Simulation summary

Crystal	Space group	System	Theory	Remark	Result	lab value
cubic PtSi	P2$_1$3	-	DFT (PBE)	-	volume 15.2 Å³/atom	PtSi (Pnma): volume 14.79 Å³/atom (diffraction)
orthorhombic Ti$_4$AgCu$_3$	Amm2	-	DFT (PBEsol)	-	volume 14.5 Å³/atom	-
hexagonal NiSe	P63/mmc	-	DFT (PBEsol)	-	density of states within about 0.2 eV of the Fermi level 0.632 states/eV per atom; mean Fermi velocity 4.240 10⁵ m/s	-
CoWP	Pnma	at 12 GPa	PBE+SOC	-	density of states within about 0.4 eV of the Fermi level 0.613 states/eV per atom	-
cubic Al$_4$AsP$_3$	P-43m	same cell size and shape as Ga$_4$AsP$_3$	DFT (PBE)	-	mean distance to the nearest neighbour 2.402 Å; mean distance from the Al site to its 4 nearest neighbours 2.409 Å	-
Mg3ZnO4	Pm-3m	-	DFT-LDA	-	Poisson's ratio (Hill average) 0.230; longitudinal speed of sound in a polycrystal 8.596 km/s; transverse speed of sound in a polycrystal 5.091 km/s; elastic Debye temperature 804.0 K	-
trigonal Hg$_2$PCl	P3m1	same cell size and shape as Cd$_2$PCl	DFT (PBEsol)	-	lowest optical phonon at the zone centre (negative if imaginary) 16.27 cm⁻¹	-
orthorhombic MgZnO$_2$	Pmmn	-	DFT-LDA	-	volume 9.4 Å³/atom	-
monoclinic Bi$_6$Se$_2$Te$_7$	C2/m	-	rev-vdW-DF2	-	mean electron mass 0.10 m_e	-
Ag5Al3Sb4	Pmm2	-	PET-MAD-S 1.6 (machine-learned potential)	-	energy of formation 0.18 eV/atom	-
tetragonal Mn$_3$NiF$_8$	P-42m	-	DFT (PBEsol)	-	net moment 0.25 μB/atom	-
CdI2-type SnSe$_2$	-	ε_[1-100] = +0.5%, uniaxial	B3PW91	-	computed band gap 1.30 eV	unstrained SnSe2 (P-3m1): band gap 1.2 eV (300 K, optical absorption)
BiSbS3	-	sheet, +6% biaxial strain in its plane	HSE06@PBE	doubtful	ionization energy 6.67 eV	-
MgTe	P63mc	-	MACE-MPA-0+D3(BJ) (machine-learned potential)	without LO-TO splitting	top optical phonon 265 cm-1	-
tetragonal Cs$_2$TlBiBr$_6$	P4/mmm	P4/mmm chemical order, 67% hetero-pairs	PET-OMAD-S (machine-learned potential)	-	volume 40.8 Å³/atom	-
hexagonal PtGe	P6$_3$/mmc	-	vdW-DF-cx	-	energy of formation -0.35 eV/atom	PtGe (Pnma): formation enthalpy -91 kJ/mol, or -0.47 eV per atom (by direct synthesis calorimetry)
Ag	-	-	r2SCAN+D3(BJ)	doubtful	energy relative to the R-3m structure 1.56 meV/atom	-
monoclinic LuNbO$_4$	P2$_1$	-	MACE-MPA-0 (machine-learned potential)	-	shear modulus (Hill average) 79.91 GPa; Young's modulus (Hill average) 208.8 GPa; Poisson's ratio (Hill average) 0.306; longitudinal speed of sound in a polycrystal 6.115 km/s; transverse speed of sound in a polycrystal 3.232 km/s; elastic Debye temperature 469.7 K	-
monoclinic Cs$_2$PbGeO$_4$	C2	-	DFT (PBEsol)	-	energy of formation -1.53 eV/atom	-
LiLaAg2	P4/mmm	-	DFT (PBE)	-	bulk modulus 40 GPa	-
VCr2AlO6	R3	-	PBE+U	not the ground state	net moment 0.80 μB/atom	-
monoclinic Mg$_2$InVO$_6$	Cc	+1% biaxial strain parallel to (001)	PET-OMAD-S (machine-learned potential)	-	energy relative to the unstrained cell 1.168 meV/atom; mean in-plane stress, positive in tension 1.548 GPa	-
galena (PbS)	Fm-3m	+0.75% biaxial strain parallel to (001)	DFT (PBE)	without LO-TO splitting	top optical phonon 39 cm-1	unstrained PbS (Fm-3m): highest zone-centre phonon 65.04 cm⁻¹ (300 K, zone-centre TO phonon)
monoclinic Pb$_6$S$_5$Se	C2/m	-	DFT (PBE)	-	volume 27.4 Å³/atom	-
cubic CoCuAl	F-43m	-	DFT (PBEsol)	-	net moment 0.00 μB/atom	-
tetragonal SrFe$_2$PbO$_6$	P4/mmm	-	PET-OMat-S (machine-learned potential)	-	elastic constant C44 87.06 GPa; Poisson's ratio (Hill average) 0.250; longitudinal speed of sound in a polycrystal 5.760 km/s; transverse speed of sound in a polycrystal 3.324 km/s; elastic Debye temperature 479.6 K	-
orthorhombic ZnGaAlO$_4$	Imma	+3% biaxial strain parallel to (100)	DFT (PBEsol)	-	volume 10.3 Å³/atom	-
tetragonal SiTi	I-4m2	-	DFT (PBEsol)	-	density of states within about 0.2 eV of the Fermi level 0.394 states/eV per atom; mean Fermi velocity 4.028 10⁵ m/s	-
TiN	-	same cell size and shape as InN	DFT (PBE)	-	density of states within about 0.2 eV of the Fermi level 0.699 states/eV per atom; mean Fermi velocity 4.757 10⁵ m/s; shear modulus (Hill average) 34.95 GPa; Young's modulus (Hill average) 82.29 GPa; elastic constant C11 44.41 GPa; elastic constant C12 41.55 GPa	unstrained TiN (cubic, Fm-3m): shear modulus 192 GPa; unstrained TiN (rock-salt, Fm-3m): Young's modulus 466 GPa
monoclinic MgSn$_5$O$_6$	Pm	2.5 GPa	DFT-LDA	-	computed smallest direct gap 1.038 eV	-
tetragonal InGaPAs	P-4m2	+0.75% biaxial strain parallel to (001)	DFT-LDA	without LO-TO splitting	top optical phonon 344 cm-1	-
cubic Sr$_2$HfGeO$_6$	Fm-3m	-	MACE-MPA-0 (machine-learned potential)	-	volume 12.6 Å³/atom	-